* zinc beryllium gallium telluride (Zn3Be8GaTe12) (P1), non-spin-polarized: r²SCANh E_form -0.5 eV/atom
* hafnium oxide (HfO2) (P42/nmc): DFT-HSE06 E_form -3.6 eV/atom; vs experimental value: HfO2 (monoclinic, P21/c): formation enthalpy -1145 kJ/mol, or -3.956 eV/atom
* Mg3In2Sn3As8 (P-42m): r²SCAN+rVV10 E_form -0.3 eV/atom
* cesium protactinium phosphide (CsPa2P3) (P-3m1): DFT-r2SCAN E_form -1.1 eV/atom
* mercury telluride (HgTe2) (Pnnm): r²SCAN+rVV10 E_form 0.0 eV/atom
* Be5CN2 (I-4m2): r²SCANh E_form -0.8 eV/atom
* Ir13Al12Si16 (Pm-3m): DFT-r2SCAN E_form -0.7 eV/atom
* tungsten rhenium iodide (WRe2I9) (P21/m): r²SCAN+rVV10 E_form -0.1 eV/atom
* yttrium copper magnesium sulfide (YCuMg3S5) (P3m1): DFT-r2SCAN E_form -1.6 eV/atom
* PtSnGe (R-3m): DFT-r2SCAN E_form -0.3 eV/atom
* Mo7Si15BAsO48 (P1): r²SCAN+U E_form -2.6 eV/atom
* sodium hafnium oxide (Na2HfO3) (R-3): r²SCAN+rVV10 E_form -2.8 eV/atom
* Zr30In5CBi18 (R-3m): DFT-r2SCAN E_form -0.5 eV/atom
* lanthanum magnesium molybdenum oxide (La2MgMoO6) (P21/c): r²SCAN+U E_form -3.2 eV/atom
* Cs2B3ON3 (P321): DFT-r2SCAN E_form -1.3 eV/atom
* cesium gallium telluride (CsGa3Te4) (P2/m): r²SCAN+rVV10 E_form -0.6 eV/atom
* aluminum chromium oxide (AlCrO3) (R3c): DFT-r2SCAN E_form -2.8 eV/atom
* calcium gallium tantalum oxide (Ca2GaTaO6) (P21/c): DFT-r2SCAN E_form -3.0 eV/atom
* niobium molybdenum carbide (NbMo3C3) (Pm-3m): DFT-r2SCAN E_form -0.2 eV/atom
* platinum arsenide (PtAs2) (Pa-3): DFT-r2SCAN E_form -0.6 eV/atom; vs experimental value: formation enthalpy -175.7 kJ/mol, or -0.6071 eV/atom (powder, 298 K, torsion effusion decomposition pressures)
* scandium aluminum nitride (Sc18Al7N12) (P-62m): DFT-r2SCAN E_form -1.5 eV/atom
* Ti6C5O (P4/mmm): DFT-PBEsol E_form -1.2 eV/atom
* potassium barium copper sulfide (KBa3Cu8S8) (Pm): DFT-r2SCAN E_form -1.0 eV/atom
* cobalt telluride (CoTe3) (P21/c): r²SCAN+rVV10 E_form -0.1 eV/atom